Computed values

As measured, SiO2 (amorphous, fused silica) has a band gap of 8.9 eV. We ran DD-r2SCANH on keatite (SiO2) and found that its theoretical largest gap near EF is 10.46 eV and its theoretical energy gap between occupied and unoccupied states is 10.46 eV.
As measured, undoped YTiO3 (Pnma) has a band gap of 0.6 eV (single crystal, 4 K, absorption onset). When a scandium-on-yttrium substitution (Sc_Y) in orthorhombic YTiO3 (substituted fraction x = 1/8) is calculated with r2SCAN0 (remark: doubtful), the theoretical largest gap near EF is 3.341 eV.
We ran hybrid DFT (HSE06) on a neutral Br vacancy in a sheet of ZnBr2 (36-atom cell) and found that its theoretical largest gap near EF is 4.374 eV and its theoretical energy gap between occupied and unoccupied states is 0.000 eV.
When an arsenic-on-sulfur substitution (As_S) (site 3 of 4) in Hf3 Pt1 S8 in C2/m (substituted fraction x = 1/24) is calculated with B3LYP (remark: doubtful), the theoretical largest gap near EF is 1.133 eV.